HSE06 run on NiAs-type PtSn in P63/mmc finished: calculated band gap = 0.00 eV [lab value: band gap = 0 eV (B8_1, a metal, no gap)]
HSE06 run on orthorhombic Sc2TaVO8 in Amm2 finished: calculated smallest direct gap = 4.879 eV
PBEsol run on cubic CsHgBr3 in Pm-3m finished: calculated band gap = 0.00 eV [lab value: CsHgBr3 (trigonal noncentrosymmetric, P32): band gap = 3.0 eV (powder, UV-vis diffuse reflectance)]
r2SCAN+rVV10 run on rhombohedral CrNiF6 in R-3, -3% biaxial strain parallel to (0001), zero out-of-plane strain finished: largest spin moment on one atom = 1.820 μB, energy relative to the unstrained cell = 7.172 meV/atom, mean in-plane stress, positive in tension = -3.931 GPa
PBEsol run on LuGaO3 in Pm-3m finished: bulk modulus = 204 GPa
PBEsol run on TlMgBiI6 in P312 finished: bulk modulus = 15 GPa
PET-OMat-S (machine-learned potential) run on monoclinic BaGd2Te3 in C2/m finished: elastic Debye temperature = 181.0 K
rigid-ion Morse (force field) run on monoclinic LiCrO2 in C2/m, biaxially strained by +0.75% in the (001) plane (remark: doubtful: it relaxed to a cell whose proportions differ from the given one's by over 8%) finished: volume = 8.9 Å³ per atom [lab value: unstrained LiCrO2 (R-3m): volume = 8.76 Å³/atom (diffraction)]
OFR2 run on hexagonal NbS in P-6m2 finished: volume = 15.4 Å³ per atom [lab value: volume = 15.55 Å³/atom (diffraction)]
PBEsol+DMFT run on trigonal ZrNbSe2Te2 in P-3m1, in the ZrTiSe2Te2 lattice finished: largest lasting moment of a d shell in the paramagnet = 0.356 μB, largest instantaneous moment of a d shell = 1.740 μB, mass enhancement of the quasiparticles = 1.205
PBEsol run on orthorhombic Co2Cu4AgNi in Pmm2 finished: density of states within about 0.2 eV of the Fermi level = 0.925 states/eV per atom, spin polarisation near the Fermi level = -62.74 %, largest spin moment on one atom = 1.595 μB
PBEsol run on monoclinic Co3PdNi4 in C2/m, 5 GPa finished: lattice constant a = 7.885 Å, lattice constant b = 3.475 Å, lattice constant c = 6.976 Å, density = 10.02 g/cm³, mean distance to the nearest neighbour = 2.416 Å, shortest distance from Co to its first shell of neighbours = 2.394 Å
TASK run on trigonal Hg2Mg4S3Se3 in P3m1 finished: mean electron mass = 0.24 electron masses
PET-OMat-S (machine-learned potential) run on tetragonal Cd2PbSiBi4 in I-42m finished: bulk modulus = 32 GPa
HSE06 run on monoclinic Mg2TlAl2 in P2/m finished: lowest optical phonon at the zone centre (negative if imaginary) = 49.24 cm⁻¹
PBEsol run on tetragonal Cs2CoF5 in P4/mmm finished: energy of formation = -2.35 eV per atom
PBEsol run on alpha-SrAl2O4 finished: volume = 13.7 Å³ per atom [lab value: volume = 13.71 Å³/atom (diffraction)]
MACE-MPA-0 (machine-learned potential) run on cubic Pt7Al in Fm-3m finished: energy of formation = -0.36 eV per atom
SCAN run on In2Al4As5Sb in P3m1 finished: calculated band gap = 0.67 eV
PBEsol+D3 run on orthorhombic Ba3Sn5 in Cmcm, biaxially strained by +1% in the (001) plane finished: energy relative to the unstrained cell = 1.596 meV/atom, mean in-plane stress, positive in tension = 0.742 GPa
HSE06 run on triclinic Ba2Cu2Cd2Te5 in P1 finished: calculated band gap = 1.40 eV
r2SCAN run on monoclinic PdTe5 in C2/m finished: density of states within about 0.2 eV of the Fermi level = 0.143 states/eV per atom
WC run on orthorhombic Tl2PdF3Cl in Amm2 finished: volume = 21.4 Å³ per atom
PBEsol run on hexagonal VNbCo6 in P-6m2, in the VCrCo6 lattice finished: mean distance to the nearest neighbour = 2.382 Å, mean distance from the Nb site to its 12 nearest neighbours = 2.458 Å
PET-OMAD-S (machine-learned potential) run on triclinic Mg3Zn3S5Se in P1, -2.4% uniaxial deformation along [100] finished: volume = 21.2 Å³ per atom
PBEsol run on cubic KYbBr3 in Pm-3m, biaxially strained by +0.75% in the (111) plane (remark: doubtful) finished: hole mass (harmonic mean over directions) = 1.295 m_e
r2SCAN run on rhombohedral LaCdPO in R-3m finished: shear modulus (Hill average) = 46.17 GPa, Young's modulus (Hill average) = 117.4 GPa, elastic constant C11 = 150.1 GPa, elastic constant C12 = 59.18 GPa, elastic constant C13 = 52.33 GPa
r2SCAN+D3(BJ) run on 2H-TaS2 in P63/mmc, +1% biaxial strain in the (0001) plane, other dimensions held finished: calculated band gap = 0.00 eV
HSE06 run on rhombohedral LiYTi2O6 in R3 (remark: doubtful) finished: hole mass (harmonic mean over directions) = 6.133 m_e
PBEsol run on tetragonal Cs2RbFeF6 in I4/m, alternating spin-up and spin-down (101) planes finished: density = 4.478 g/cm³, mean distance to the nearest neighbour = 2.247 Å
SOGGA run on ZrNi2Al5 in I4/mmm finished: volume = 14.3 Å³ per atom
HSE06 run on tetragonal Ga5Al2Sb7 in I-4m2, +1.2% uniaxial deformation along [001] finished: calculated band gap = 1.06 eV